Compound & Space group & Case & Theory & Remark & Result & experiment \\
\hline
Ni3ZnPtFe5 & P4mm & - & N12 & - & magnetic moment 1.45 μ_B/atom & - \\
InGa2ScN4 & Pmm2 & - & DFT-r2SCAN & - & 50th-percentile optical transition energy 6.320 eV & - \\
Ga4ScZr & P6/mmm & - & PET-OMAD-S (machine-learned potential) & - & Hill-averaged shear modulus G_H 51.33 GPa; E_VRH 130.5 GPa; C11 171.8 GPa; C12 72.60 GPa; C13 71.69 GPa; C33 106.7 GPa & - \\
Mg4CsSbAs2 & P4/mmm & +2% isotropic strain within the (100) plane & DSH & - & theoretical lowest direct band-gap energy E_dir 1.742 eV & - \\
ZrTi4Te10 & P-3m1 & - & optB88-vdW & - & DOS near E_F (about ±0.4 eV) 0.518 states/eV per atom & - \\
TaNiF6 & Fm-3m & - & DFT-r2SCAN & - & ΔH_f -2.83 eV/atom & - \\
CrCa2O4 & I4/mmm & - & DFT-r2SCAN & - & volumetric mass density 3.974 g cm⁻³; mean NN distance 2.002 Å; unit-cell parameter a 3.692 Å; unit-cell parameter c 12.03 Å; average distance from the Cr site to its 6 nearest neighbors 1.887 Å & - \\
HNiOCl & Cm & parallel (FM) spin order & BLYP & - & magnetic moment 0.50 μ_B/atom & - \\
MgSb4Te7 & P-3m1 & - & r2SCAN+rVV10 & - & ΔH_f -0.27 eV/atom & - \\
Lu2YLa3O9 & P3m1 & - & MACE-MPA-0 (machine-learned potential) & - & wavenumber of the lowest-lying optical phonon at the Brillouin zone centre (negative if imaginary) 43.82 cm⁻¹ & - \\
Au4Pt2Ca & I4/mmm & uniaxial strain ∥ [110]: +1.2% & DFT-r2SCAN & - & average strain perpendicular to the loading direction -0.365 % & - \\
CoCr3 & Cmcm & - & PET-OMat-S (machine-learned potential) & - & atomic volume 11.4 Å³/atom & - \\
Ta4SrO11 & P6_322 & uniaxial strain ∥ [1-100]: +1% & MACE-MPA-0 (machine-learned potential) & - & atomic volume 13.5 Å³/atom & unstrained Ta4SrO11 (P6322): volume 13.05 Å³/atom (295 K, diffraction) \\
InSc3O6 & R3 & - & TM & - & effective mass of electrons 0.54 m_e & - \\
Fe2Cu4Al5In3 & C2 & - & DFT-PBEsol & - & magnetic moment 0.07 μ_B/atom & - \\
Sn4AtI7 & Cm & - & SCAN+rVV10 & - & theoretical band gap 1.83 eV & - \\
Co2Lu2O3Se2 & I4/mmm & - & DFT-HSE06 & not the ground state & maximum local spin moment 2.499 μB & - \\
Pt8Fe & I4/mmm & - & EAM (force field) & - & C44 92.22 GPa; ν_H 0.382; v_L (polycrystal) 4.315 km/s; aggregate shear-wave velocity V_S 1.885 km/s; Debye temperature from elastic constants 259.7 K & - \\
W2NbTa & Pmmm & - & SG4 & - & wavenumber of the lowest-lying optical phonon at the Brillouin zone centre (negative if imaginary) 143.4 cm⁻¹ & - \\
SnAu & P4/mmm & - & rSCAN & - & atomic volume 21.7 Å³/atom & SnAu (P63/mmc): volume 22.35 Å³/atom (diffraction) \\
Mo4Nb5 & P-3m1 & - & DFT-HSE06 & - & DOS near E_F (about ±0.2 eV) 0.544 states/eV per atom & - \\
Co2MgCa2 & Immm & - & DFT-r2SCAN & doubtful: it relaxed to a cell whose proportions differ from the given one's by over 8% & bulk modulus B_0 45 GPa & - \\
CaTiF6 (calcium hexafluorotitanate) & R-3m & - & r2SCAN+D3(BJ) & - & ΔH_f -3.85 eV/atom & - \\
BiRuF6 & R-3 & - & MS-PBEl & - & magnetic moment 0.12 μ_B/atom & - \\